First-principles data

| Formula | Symmetry | System | Functional | Volume [A^3/atom] | experiment |
|---|---|---|---|---|---|
| Cr$_3$Hf$_2$ZrN$_6$ | No. 38 | - | DFT (PBEsol) | 10.3 | - |
| Au3CuSn4 | P2/m | -0.8% biaxial strain in the (010) plane | DFT (PBE) | 22.6 | - |
| Li$_2$TiWO$_6$ | No. 146 | at 6 GPa | DFT (PBEsol) | 9.8 | - |
| 1T-HfSe$_2$ | No. 164 | - | PBE+D3(BJ) | 24.2 | - |
| wurtzite BN | - | under uniaxial strain of -1% in the [1$\bar{1}$00] direction | DFT (PBEsol) | 5.9 | unstrained BN (F-43m): volume = 5.91 Å³/atom (diffraction) |
| NbWSe$_2$Te$_2$ | No. 156 | (0001) in-plane biaxial strain of +3% | rev-vdW-DF2 | 24.8 | - |
| Ba$_2$TiSnO$_6$ | No. 123 | under uniaxial strain of -2.4% in the [001] direction | SevenNet-0 (machine-learned potential) | 13.7 | - |
| SnSiGe$_2$ | No. 156 | - | MS2 | 24.7 | - |
| Zn$_2$STe | No. 156 | (11$\bar{2}$0) in-plane biaxial strain of -2.25% | Stillinger-Weber (force field) | 23.7 | - |
| Ga$_3$PAs$_2$ | No. 8 | - | GFN1-xTB (tight binding) | 23.5 | - |
| ZrMoCS | P3m1 | P3m1 order with 50% unlike pairs | DFT (PBEsol) | 13.8 | - |
| CsMgF$_3$ | No. 221 | - | DFT (PBEsol) | 14.6 | - |
| Cd$_2$Zn$_2$S$_3$Te | No. 47 | - | DFT-LDA | 19.4 | - |
| PdAu$_4$Cu$_3$Sn$_4$ | No. 12 | - | r2SCAN meta-GGA | 18.3 | - |
| MgTi$_{11}$Si$_8$ | No. 83 | (001) in-plane biaxial strain of +0.8% | DFT (PBE) | 15.6 | - |
| Sr$_2$SnTiO$_6$ | No. 123 | - | MACE-MPA-0 (machine-learned potential) | 13.0 | - |